Computed values

Q: What does r²SCAN give for NbMo3 (space group P4/mmm)?
A: The single-crystal elastic constant C13 is 144.9 GPa, the single-crystal elastic constant C33 is 454.2 GPa, the single-crystal elastic constant C44 is 85.12 GPa, the direction-averaged Drude plasma frequency is 7.646 eV, the ħω_p,ab is 7.664 eV and the c-axis unscreened plasma energy is 7.611 eV.

Q: What does GW (G0W0 from PBE) give for antifluorite lithium sulphide (sheared by +1.5% between the [110] and [001] axes)?
A: The theoretical smallest direct gap is 6.038 eV.

Q: What does PET-OMat-S (machine-learned potential) give for WTa2Pt (space group P4/mmm)?
A: The lowest optical-branch frequency at the BZ center (negative for an imaginary mode) is 68.90 cm⁻¹.

Task: estimate the GGA-PBE result for fluorite-type strontium chloride (-4.5% [111] uniaxial strain).
Answer: volume 29.1 Å3/atom
Experimentally, unstrained SrCl2 (Fm-3m) has a volume of 28.30 Å³/atom (diffraction).

Task: estimate the GGA-PBEsol result for Cu4IBr3 (space group P-43m).
Answer: bulk modulus K 53 GPa

Task: estimate the GW (G0W0 from PBE) result for half-Heusler TiNiSi (uniaxial [001] strain of +2.4%, laterally clamped).
Answer: theoretical smallest direct gap 2.025 eV

Q: What does LDA give for RhCuAl (space group F-43m)?
A: The single-crystal elastic constant C44 is 6.87 GPa, the νH is 0.478, the polycrystalline longitudinal elastic wave velocity vl is 4.831 km s⁻¹, the transverse acoustic velocity vT in polycrystalline form is 0.995 km s⁻¹ and the Debye temperature from elastic constants is 139.1 K.

Q: What does LAK give for In3AlN4 (space group R-3m)?
A: The volume is 11.8 Å3/atom.

Q: What does GGA-PBEsol give for rocksalt barium monoxide?
A: The Hill-averaged shear modulus GH is 37.74 GPa, the E_Hill is 97.55 GPa, the single-crystal elastic constant C11 is 136.7 GPa, the single-crystal elastic constant C12 is 49.23 GPa, the single-crystal elastic constant C44 is 34.20 GPa and the largest normal-mode wavenumber at the simulation cell's Brillouin-zone center is 166.6 cm⁻¹.
Measurements on BaO (Fm-3m) find a shear modulus of 35.4 GPa, a C11 of 126.1 GPa (experimental value quoted from Madelung's handbook), a C12 of 49 GPa and a C44 of 34 GPa (NaCl structure).

Q: What does AM05 give for zinc-blende ZnSe (space group F-43m) (at 1.5 GPa)?
A: The effective mass of electrons is 0.10 mₑ.
When ZnSe (zincblende, F-43m) at ambient pressure is measured, the electron mass is 0.14 m_e.

Q: What does GGA-PBEsol give for Sc2AlN3 (space group I4/mmm) (remark: without LO-TO splitting)?
A: The highest-frequency Γ mode without LO–TO splitting is 710 cm⁻¹.

Task: estimate the LDA result for silver bismuth disulfide (AgBiS2) (space group R-3m).
Answer: volume 20.6 Å3/atom
In experiments on AgBiS2 (P-3m1), the volume is 22.79 Å³/atom (diffraction).

Task: estimate the RPBE result for kotulskite (palladium monotelluride) (space group P63/mmc).
Answer: volume 22.6 Å3/atom
Experiment gives PdTe (P63/mmc) a volume of 21.17 Å³/atom (diffraction).

Q: What does r2SCAN+rVV10 give for AlBN2 (space group Cm) (-1% biaxial strain in the (001) plane)?
A: The volume is 8.8 Å3/atom.

Task: estimate the GGA-PBEsol result for hcp lutetium.
Answer: basal-plane ρλ 13.49 10⁻¹⁶ Ω m², bulk resistivity × MFP, c direction 5.811 10⁻¹⁶ Ω m², νH 0.211, polycrystalline longitudinal elastic wave velocity vl 3.048 km s⁻¹, transverse acoustic velocity vT in polycrystalline form 1.845 km s⁻¹ and Debye temperature from elastic constants 201.1 K
When it is measured, the Poisson's ratio is 0.261 (polycrystal, 295 K), the longitudinal speed of sound is 2.765 km/s (293 K), the transverse speed of sound is 1.574 km/s (293 K) and the Debye temperature is 183.2 K (calorimetric, at 0 K).

Q: What does GGA-PBEsol give for rocksalt yttrium monosulfide (biaxial ε∥ = -0.8%, (001) plane)?
A: The phonon-limited basal-plane resistivity at 300 K is 17.52 uOhm cm, the phonon-limited electrical resistivity ρc at 300 K is 19.27 uOhm cm, the λ is 0.583 and the mean free path of electrons at 300 K is 5.487 nm.

Q: What does GGA-PBEsol give for rock-salt SrSe (space group Fm-3m) (at 4 GPa)?
A: The volume is 27.5 Å3/atom.
As measured, SrSe (Fm-3m) at ambient pressure has a volume of 30.23 Å³/atom (diffraction).

Task: estimate the GGA-PBE result for silicon carbide (SiC) (space group P-6m2).
Answer: near-Fermi-level density of states (DOS, window half-width ≈ 0.2 eV) 0.291 states/eV per atom, Fermi-surface average of vF 10.78 10⁵ m/s and relative energy vs. the sphalerite-type polymorph 1310 meV per atom

Q: What does r²SCAN give for K4ZnAs2 (space group R-3m) (at 1.5 GPa) (remark: doubtful)?
A: The hole eff. mass (directional harmonic avg.) is 2.389 mₑ.

Task: estimate the SevenNet-0 (machine-learned potential) result for cubic rhenium trioxide (P = 15 GPa) (remark: without LO-TO splitting).
Answer: highest-frequency Γ mode without LO–TO splitting 707 cm⁻¹

Q: What does PET-MAD-S 1.6 (machine-learned potential) give for Ir2RhPt (space group P4mm)?
A: The lowest optical-branch frequency at the BZ center (negative for an imaginary mode) is 83.58 cm⁻¹.

Task: estimate the r²SCAN result for Re (space group Fm-3m).
Answer: near-Fermi-level density of states (DOS, window half-width ≈ 0.2 eV) 0.789 states/eV per atom and Fermi-surface average of vF 7.756 10⁵ m/s

Q: What does GGA-PBE give for fluorite-type titanium dihydride?
A: The near-Fermi-level density of states (DOS, window half-width ≈ 0.2 eV) is 0.565 states/eV per atom, the Fermi-surface average of vF is 1.935 10⁵ m/s, the direction-averaged Drude plasma frequency is 2.954 eV and the bulk resistivity × MFP, directional mean is 10.61 10⁻¹⁶ Ω m².

Task: estimate the MACE-MPA-0+D3(BJ) (machine-learned potential) result for antifluorite sodium sulphide (space group Fm-3m) (biaxial ε∥ = +2%, (001) plane).
Answer: strain energy per atom 3.887 meV per atom and ⟨σ∥⟩ (tension positive) 1.355 GPa